DFT results

ordered MoS1.5Se0.5 (Pm) by rVV10 -> average volume per atom 19.2 Å^3/atom
Ag2GaVTe4 (I-4), neutral v_Ag (site 2 of 2), 32-atom host supercell, chemical potentials taken from the elemental phases by LDA -> formation energy E_f 0.11 eV
SnPtS4 (P2/m) by rev-vdW-DF2 -> lowest zone-center optical phonon frequency (negative if imaginary) 100.9 cm⁻¹
Pb3Sn (P63/mmc), (0001) surface, 14.1 Å film by GGA-PBE -> density of electronic states g(E) within roughly 0.2 eV on either side of the Fermi level 0.731 states/eV per atom
CoWP (Pnma) by r²SCAN -> density of electronic states g(E) within roughly 0.4 eV on either side of the Fermi level 0.580 states/eV per atom
ordered Zr0.75Ti0.25Se2 (Pmm2), nanosheet, thickness 1 layer by PET-OMAD-S+D3(BJ) (machine-learned potential) -> cleavage energy E_cl 0.75 J m⁻²
Ca3TiCBi2 (P-6m2), S_Bi, sublattice concentration 1/8 by GGA-PBE (remark: doubtful) -> energy of substitution -1.48 eV
RuRh (P4/mmm) by PET-OMAD-S (machine-learned potential) -> average volume per atom 13.4 Å^3/atom
α-AgF2 (Pbca), nanosheet, layer count 2 by PBE+D3(BJ) -> work function φ 6.94 eV
TiCoGa5 (P4/mmm), Zr substituting for Ti, 1 in 4 by LDA (remark: doubtful: it includes the strain energy of another functional's geometry) -> energy of substitution -0.52 eV
hexagonal-diamond Ge, (0001) facet, 13.2-Å-thick slab passivated with hydrogen by HSE -> valence band maximum below the vacuum level 4.59 eV
VCl3 (R-3), nanosheet, thickness 1 layer by r2SCAN+rVV10 -> calculated E_gap 0.57 eV; vs observed: VCl3 (R-3): band gap 2.08 eV (film, 1 layer, 4.3 K, scanning tunnelling spectroscopy)
LiInAsCl (R3m), (11-20) surface, 4.2 Å film by SCAN -> valence band maximum below the vacuum level 5.60 eV
Pt2CuAl6 (P-3m1), (10-10) surface, 10.8 Å film by GGA-PBEsol -> work function φ 4.36 eV
GeSi2 (P-3m1), neutral Ge_i, -1.2% biaxial strain in the (0001) plane (cubic {111}), 54-atom supercell, Ge-rich conditions by PET-OMAD-S (machine-learned potential) -> formation energy E_f 3.38 eV
AlCu, (110)-cut slab, approximately 14 Å thick by GGA-PBEsol -> work function φ 4.53 eV
Ge2Bi2Se2Te3 (Cm) by GGA-PBEsol -> ⟨d_NN⟩ for Se 2.575 angstrom
Ti2HgSn (Pmmm) by PET-OMat-S (machine-learned potential) -> lowest zone-center optical phonon frequency (negative if imaginary) 65.92 cm⁻¹
YScTa2O8 (P2) by HSE -> calculated widest gap in the density of states around E_F 5.888 eV, calculated ε(lowest unoccupied) − ε(highest occupied) 5.888 eV
β-Si3N4, (0001) facet, t_film = 4.4 Å by r²SCAN -> calculated E_gap 1.59 eV; vs observed: bulk Si3N4 (amorphous): band gap 5.0 eV (298 K)
Si3H (P-3m1), nanosheet, layer count 2 by WC -> EA 3.80 eV
bcc Ag by GGA-PBE (remark: doubtful) -> density of electronic states g(E) within roughly 0.4 eV on either side of the Fermi level 0.287 states/eV per atom
ordered InP0.6As0.4 (R3m) by PET-OMat-S (machine-learned potential) -> incompressibility 53 GPa
SrZn2Sb2 (P-3m1), (11-20) facet, t_film = 4.5 Å by MACE-MPA-0 (machine-learned potential) -> γ_surf 0.42 J m⁻²
MoVS2Te2 (P3m1), neutral Mo_V, 24-atom host supercell by r²SCAN -> net μ_spin per cell 2.21 μB, maximum site-projected spin moment 0.755 μB
CaCo2As2 (I4/mmm), (101) facet, t_film = 3.7 Å by LDA -> density of electronic states g(E) within roughly 0.2 eV on either side of the Fermi level 0.792 states/eV per atom, maximum site-projected spin moment 0.000 μB, spin polarization near E_F -10.12 %
GeO2 (P4_32_12) by HSE06@PBE -> calculated E_gap 4.91 eV; vs observed: GeO2 (amorphous): optical gap 5.6 eV (absorption edge, fused glass)
fcc Au, (111) facet, t_film = 14.4 Å by r²SCAN -> work function φ 5.20 eV; vs observed: work function 5.33 eV (single crystal, (111) face, recommended from several methods)
rock-salt TiN (Fm-3m), (110) facet, t_film = 7.4 Å by rev-vdW-DF2 -> work function φ 3.38 eV; vs observed: TiN (Fm-3m): work function 3.75 eV
LiGaS2 (I-42d) by optB88-vdW -> hole eff. mass (directional harmonic avg.) 0.571 mₑ
Ag2CuAl (I-4m2) by EAM (force field) -> lowest zone-center optical phonon frequency (negative if imaginary) 127.7 cm⁻¹
beta-AuSe (C2/m), (010) surface, 3.8 Å film by PET-OMAD-S (machine-learned potential) -> γ_surf 0.60 J m⁻²